DFT results

- Ti4La2LiNaO12 (space group P1, #1): DFT (PBEsol) E_f -3.2 eV atom⁻¹
- MgSiAs2 (space group P3m1): DFT (PBEsol) lowest Γ-point phonon frequency excluding acoustic modes (imaginary reported as negative) 41.91 cm⁻¹
- RuWO4 (space group P-421m, #113): PET-MAD-S 1.6 (machine-learned potential) K0 239 GPa
- NaLiTe (space group P4/nmm): PBE+SOC average volume per atom 25 Å3/atom; vs experiment: NaLiTe (Pnma): volume = 25.07 Å³/atom (diffraction)
- hafnium monosilicide (HfSi) (space group Cmmm, #65): DFT (LDA) average volume per atom 17 Å3/atom; vs experiment: HfSi (Pnma): volume = 16.97 Å³/atom (diffraction)
- Cu6SeS5 (space group Cm, #8), -2.4% biaxial strain in the (010) plane: DFT (r2SCAN) DOS within ~0.4 eV of EF 0.351 states/eV per atom, average of the two in-plane principal stresses (tension taken as positive) -3.432 GPa
- NiPt2Re (space group P4/mmm, #123): DFT (PBEsol) E_f 0.1 eV atom⁻¹
- Tl2Ga2SSe3 (space group P3m1): PBE+D3(BJ) E_f -0.3 eV atom⁻¹
- Li2ClBr (space group P3m1, #156): hybrid DFT (HSE06) theoretical bandgap energy 6.4 eV
- W3V2Hf (space group Cmmm, #65): DFT (PBEsol) E_f 0.0 eV atom⁻¹
- CuPt-ordered Ga2PAs (space group R3m): DFT (PBEsol) (remark: without LO-TO splitting) highest optical phonon frequency at Γ 350 cm⁻¹
- orthorhombic barium metatitanate, +4.5% uniaxial strain along [100]: DFT (PBE) unit-cell edge length a 4.159 Å, b-axis lattice constant 5.682 Å, unit cell dimension c 5.710 Å, crystal density 5.739 g cm⁻³, average nearest-neighbor distance ⟨dNN⟩ 2.089 Å, minimum first-shell distance around Ti 1.860 Å; vs experiment: BaTiO3 (Amm2): a = 3.99, b = 5.669, c = 5.682 Å (diffraction, on the paper's own axes); unstrained BaTiO3 (perovskite, P4mm): density = 6.02 g/cm³
- AlGaPSb (space group Pmm2, #25): PET-OMAD-S (machine-learned potential) (remark: without LO-TO splitting) highest optical phonon frequency at Γ 394 cm⁻¹
- SMoO6 (space group P4/mmm, #123), at 5 GPa: DFT (PBEsol) unit-cell edge length a 3.639 Å, unit cell dimension c 6.928 Å, crystal density 4.055 g cm⁻³, average nearest-neighbor distance ⟨dNN⟩ 1.728 Å, average nearest-neighbor distance at the 6-coordinate S site 1.738 Å
- Zn2Cd3CaS6 (space group P3m1, #156): DFT (PBEsol) directionally averaged hole effective mass (harmonic mean) 0.563 m_e
- KSrN (space group P42/mmc): DFT (PBE) crystal density 2.845 g cm⁻³, average nearest-neighbor distance ⟨dNN⟩ 2.632 Å, unit-cell edge length a 4.907 Å, unit cell dimension c 6.824 Å, average nearest-neighbor distance at the 2-coordinate K site 2.453 Å
- rutile GeO2 (space group P42/mnm), +1.5% uniaxial strain along [110]: DFT (PBE) unit-cell edge length a 4.526 Å, unit cell dimension c 2.893 Å, crystal density 5.863 g cm⁻³, average nearest-neighbor distance ⟨dNN⟩ 1.899 Å, minimum first-shell distance around Ge 1.894 Å, maximum first-shell bond length around germanium 1.983 Å; vs experiment: unstrained GeO2 (tetragonal, P42/mnm): a = 4.404, c = 2.858 Å; unstrained GeO2 (α, tetragonal, P42/mnm): density = 6.239 g/cm³ (293 K)
- NiCoMo2Si2 (space group R-3m, #166): DFT (r2SCAN) DOS within ~0.2 eV of EF 0.600 states/eV per atom
- cubic aluminium nitride (space group F-43m, #216): GW (G0W0@LDA) theoretical bandgap energy 4.8 eV; vs experiment: band gap = 5.34 eV (zinc blende, indirect)
- Ti2PbBaO6 (space group Amm2, #38): mBJ (remark: doubtful) directionally averaged hole effective mass (harmonic mean) 1.166 m_e
- LuPb2TaO6 (space group P4/mmm): DFT (r2SCAN) E_f -2.5 eV atom⁻¹
- Sb4Se3Te3, nanosheet, -3% biaxial strain in its plane: PET-MAD-S 1.6 (machine-learned potential) energy difference ΔE with respect to the unstrained lattice 12.81 meV/atom, mean in-plane stress (σxx + σyy)/2 (negative in compression) -2.379 N/m
- Pt2Mo-type Ni2Mo, -1% biaxial strain in the (001) plane: PET-MAD-S 1.6 (machine-learned potential) energy difference ΔE with respect to the unstrained lattice 3.464 meV/atom, average of the two in-plane principal stresses (tension taken as positive) -4.583 GPa
- Sn6AgCoAu4 (space group P3m1, #156): PET-OMat-S (machine-learned potential) elastic stiffness coefficient c44 25.68 GPa, VRH Poisson's ratio 0.368, speed of sound (longitudinal, polycrystalline) 3.060 km s⁻¹, polycrystalline shear wave velocity 1.397 km s⁻¹, θD from elastic constants 165.9 K
- SnNb3Zr3Sb (space group R3, #146), +2.25% shear strain between [1-100] and [0001]: PET-OMat-S (machine-learned potential) energy difference ΔE with respect to the unstrained lattice 1.323 meV/atom, shear stress 0.946 GPa
- elemental bismuth (Bi) (space group P4/nmm, #129), at 4.5 GPa: PET-OMat-S (machine-learned potential) average volume per atom 31 Å3/atom; vs experiment: Bi (R-3m) at ambient pressure: volume = 35.07 Å³/atom (78 K, diffraction)
- WNbCN (space group Pmm2, #25), -4.5% biaxial strain in the (010) plane, other dimensions held: PET-OMat-S (machine-learned potential) lowest Γ-point phonon frequency excluding acoustic modes (imaginary reported as negative) 214.3 cm⁻¹
- PbSnO2 (space group Cmc21, #36), +1.5% biaxial strain in the (001) plane: rev-vdW-DF2 unit-cell edge length a 4.866 Å, b-axis lattice constant 5.218 Å, unit cell dimension c 11.69 Å, crystal density 8.010 g cm⁻³, average nearest-neighbor distance ⟨dNN⟩ 2.169 Å, minimum first-shell distance around Pb 2.295 Å
- zinc-blende boron monophosphide, +3% uniaxial strain along [111]: GFN1-xTB (tight binding) lowest Γ-point phonon frequency excluding acoustic modes (imaginary reported as negative) 740.6 cm⁻¹
- Au2ZnSiS4 (space group I-42m), at 4 GPa: DFT (PBEsol) average volume per atom 19 Å3/atom
- InGaTe2, sheet: rSCAN (remark: doubtful) CBM depth below vacuum 3.8 eV
- HgCdSe2 (space group R3m, #160): PET-OMat-S (machine-learned potential) lowest Γ-point phonon frequency excluding acoustic modes (imaginary reported as negative) 26.78 cm⁻¹